Calculated properties

According to DFT-LDA, rhombohedral SiGe (R-3m) (on the lattice of SiSn) has an elastic modulus C33 of 77.69 GPa, an elastic modulus C44 of 39.70 GPa, an isotropic Poisson ratio (VRH) of -0.051, a polycrystalline longitudinal elastic wave velocity vl of 4.985 km/s, a vt (polycrystal) of 3.610 km/s and a Debye temperature from elastic constants of 393.2 K.
At the r2SCAN+D3(BJ)-ATM level, tetragonal CdZnSe2 (P-4m2) shows an elastic modulus C33 of 79.72 GPa and an elastic modulus C44 of 28.67 GPa.
At the GGA-PBEsol level, hexagonal scandium mononitride (P63mc) (on the lattice of InN) shows an elastic modulus C33 of 127.7 GPa, an elastic modulus C44 of 58.62 GPa, an isotropic Poisson ratio (VRH) of 0.277, a polycrystalline longitudinal elastic wave velocity vl of 7.316 km/s, a vt (polycrystal) of 4.065 km/s and a Debye temperature from elastic constants of 540.9 K. Experiment gives unstrained ScN (Fm-3m) a Debye temperature of 721 K.
According to GGA-PBEsol, PbSrF4 (R-3m) has an elastic modulus C33 of 111.2 GPa, an elastic modulus C44 of 30.56 GPa, an isotropic Poisson ratio (VRH) of 0.331, a polycrystalline longitudinal elastic wave velocity vl of 4.279 km/s, a vt (polycrystal) of 2.150 km/s and a Debye temperature from elastic constants of 281.8 K.
According to r²SCAN, beta-tin(IV) nitride has an elastic modulus C33 of 274.2 GPa and an elastic modulus C44 of 35.82 GPa.
At the revPBE+D3(BJ) level, hexagonal cadmium(II) sulfide shows an elastic modulus C33 of 84.33 GPa, an elastic modulus C44 of 10.26 GPa, an isotropic Poisson ratio (VRH) of 0.403, a polycrystalline longitudinal elastic wave velocity vl of 3.926 km/s, a vt (polycrystal) of 1.581 km/s and a Debye temperature from elastic constants of 182.2 K. When it is measured, the C33 is 93.9 GPa (hexagonal (6mm), single crystal), the C44 is 15.04 GPa (wurtzite), the Poisson's ratio is 0.38, the longitudinal speed of sound is 4.47 km/s, the transverse speed of sound is 1800 m/s (hexagonal, point group 6mm, single crystal, shear mode) and the Debye temperature is 219.32 K (wurtzite, from elastic constants).
At the r²SCAN level, trigonal Cu2GaScO4 (P-3m1) shows an elastic modulus C33 of 450.4 GPa and an elastic modulus C44 of 25.76 GPa.
At the r²SCAN level, Ba3ZrPb2O9 (P-3m1) (on the lattice of Ba3ZrTi2O9) shows an elastic modulus C33 of 375.2 GPa and an elastic modulus C44 of 134.5 GPa.
According to r2SCAN+D3(BJ)-ATM, t-tellurium has an elastic modulus C33 of 68.53 GPa, an elastic modulus C44 of 30.19 GPa, an isotropic Poisson ratio (VRH) of 0.218, a polycrystalline longitudinal elastic wave velocity vl of 2.582 km/s, a vt (polycrystal) of 1.550 km/s and a Debye temperature from elastic constants of 156.5 K. In experiments on it, the C33 is 72.2 GPa (single crystal, 295 K, sound velocity), the C44 is 31 GPa, the Poisson's ratio is 0.33 (hexagonal), the longitudinal speed of sound is 2610 m/s, the transverse speed of sound is 1.41 km/s (polycrystal, 98% dense, ultrasonic pulse-echo) and the Debye temperature is 152 K (calorimetric, limit T to 0 K).
According to GGA-PBEsol, tetragonal disodium acetylide (I41/acd) has an elastic modulus C33 of 56.39 GPa, an elastic modulus C44 of 12.78 GPa, an isotropic Poisson ratio (VRH) of 0.283, a polycrystalline longitudinal elastic wave velocity vl of 5.609 km/s, a vt (polycrystal) of 3.085 km/s and a Debye temperature from elastic constants of 393.4 K.
According to r²SCAN, tetragonal Pb2SeTe (P4/mmm) (at 1.5 GPa) has an elastic modulus C33 of 137.6 GPa, an elastic modulus C44 of 15.92 GPa, an isotropic Poisson ratio (VRH) of 0.266, a polycrystalline longitudinal elastic wave velocity vl of 3.338 km/s, a vt (polycrystal) of 1.885 km/s and a Debye temperature from elastic constants of 197.9 K.
At the DFT-LDA level, In2PSb (R-3m) shows an elastic modulus C33 of 104.4 GPa, an elastic modulus C44 of 39.10 GPa, an isotropic Poisson ratio (VRH) of 0.333, a polycrystalline longitudinal elastic wave velocity vl of 3.943 km/s, a vt (polycrystal) of 1.972 km/s and a Debye temperature from elastic constants of 230.3 K.
At the r²SCAN level, HgMg3S2Se2 (P3m1) shows an elastic modulus C33 of 89.74 GPa, an elastic modulus C44 of 14.47 GPa, an isotropic Poisson ratio (VRH) of 0.356, a polycrystalline longitudinal elastic wave velocity vl of 4.354 km/s, a vt (polycrystal) of 2.061 km/s and a Debye temperature from elastic constants of 234.9 K.
At the WC level, trigonal Pb3STe2 (P-3m1) shows an elastic modulus C33 of 69.73 GPa, an elastic modulus C44 of 47.67 GPa, an isotropic Poisson ratio (VRH) of 0.262, a polycrystalline longitudinal elastic wave velocity vl of 3.308 km/s, a vt (polycrystal) of 1.878 km/s and a Debye temperature from elastic constants of 197.7 K.
At the GGA-PBE level, trigonal Al2AsSb (P3m1) shows an elastic modulus C33 of 120.9 GPa and an elastic modulus C44 of 26.41 GPa.
At the r²SCAN level, CdIn2S4 (I-4) shows an elastic modulus C33 of 46.33 GPa, an elastic modulus C44 of 24.80 GPa, an isotropic Poisson ratio (VRH) of 0.285, a polycrystalline longitudinal elastic wave velocity vl of 3.552 km/s, a vt (polycrystal) of 1.947 km/s and a Debye temperature from elastic constants of 217.7 K. Experimentally, CdIn2S4 (phase not stated) has a Debye temperature of 415 K (140 K, calorimetric, effective value from heat capacity at this temperature).
At the GGA-PBE level, wurtzite cadmium(II) telluride (P63mc) shows an elastic modulus C33 of 65.42 GPa, an elastic modulus C44 of 11.56 GPa, an isotropic Poisson ratio (VRH) of 0.335, a polycrystalline longitudinal elastic wave velocity vl of 3.175 km/s, a vt (polycrystal) of 1.583 km/s and a Debye temperature from elastic constants of 159.4 K. As measured, CdTe (F-43m) has a Poisson's ratio of 0.4 and a longitudinal speed of sound of 3.08 km/s. As measured, CdTe (cubic, F-43m) has a Debye temperature of 160 K. As measured, CdTe (zincblende, F-43m) has a transverse speed of sound of 1.7 km/s (300 K).
According to r²SCAN, hexagonal diamond elemental silicon (P63/mmc) has an elastic modulus C33 of 226.3 GPa, an elastic modulus C44 of 53.36 GPa, an isotropic Poisson ratio (VRH) of 0.218, a Vickers hardness HV from an empirical formula of 10.17 GPa, a polycrystalline longitudinal elastic wave velocity vl of 8.985 km/s and a vt (polycrystal) of 5.395 km/s. Experiment gives Si (Fd-3m) a longitudinal speed of sound of 8.43 km/s (approximate, anisotropic) and a transverse speed of sound of 5.84 km/s (approximate, anisotropic). Experiment gives Si (cubic, Fd-3m) a Knoop hardness of 1150 kgf/mm², or 11.28 GPa (298 K). Experiment gives Si (diamond cubic, Fd-3m) a Poisson's ratio of 0.28 (300 K, (100) orientation).
According to GGA-PBEsol, tetragonal thorium oxide selenide (P4/nmm) has an elastic modulus C33 of 167.2 GPa, an elastic modulus C44 of 70.62 GPa, an isotropic Poisson ratio (VRH) of 0.282, a polycrystalline longitudinal elastic wave velocity vl of 4.756 km/s, a vt (polycrystal) of 2.621 km/s and a Debye temperature from elastic constants of 328.2 K. When it is measured, the Debye temperature is 368 K (PbFCl type, calorimetric, extrapolated to 0 K).
According to rev-vdW-DF2, hexagonal B4N3P (P-6m2) has an elastic modulus C33 of 33.38 GPa, an elastic modulus C44 of 4.09 GPa and an isotropic Poisson ratio (VRH) of 0.263.
At the r²SCAN level, hexagonal GeSi2C3 (P63mc) shows an elastic modulus C33 of 548.3 GPa, an elastic modulus C44 of 160.8 GPa, an isotropic Poisson ratio (VRH) of 0.162, a Vickers hardness HV from an empirical formula of 28.37 GPa, a polycrystalline longitudinal elastic wave velocity vl of 10.52 km/s and a vt (polycrystal) of 6.684 km/s.
At the r²SCAN level, InAlP2 (P3m1) shows an elastic modulus C33 of 165.1 GPa, an elastic modulus C44 of 33.77 GPa, an isotropic Poisson ratio (VRH) of 0.276, a Vickers hardness HV from an empirical formula of 6.228 GPa, a polycrystalline longitudinal elastic wave velocity vl of 6.020 km/s and a vt (polycrystal) of 3.347 km/s.
According to r²SCAN, trigonal HgMg3S3Se (P3m1) (on the lattice of HgCd3S3Se) has an elastic modulus C33 of 74.92 GPa, an elastic modulus C44 of 17.61 GPa, an isotropic Poisson ratio (VRH) of 0.279, a polycrystalline longitudinal elastic wave velocity vl of 4.308 km/s, a vt (polycrystal) of 2.384 km/s and a Debye temperature from elastic constants of 265.3 K.
At the GGA-PBEsol level, Ba2ZrSnO6 (P4/mmm) shows an elastic modulus C33 of 300.0 GPa, an elastic modulus C44 of 89.05 GPa, an isotropic Poisson ratio (VRH) of 0.248, a polycrystalline longitudinal elastic wave velocity vl of 6.528 km/s, a vt (polycrystal) of 3.779 km/s and a Debye temperature from elastic constants of 514.3 K.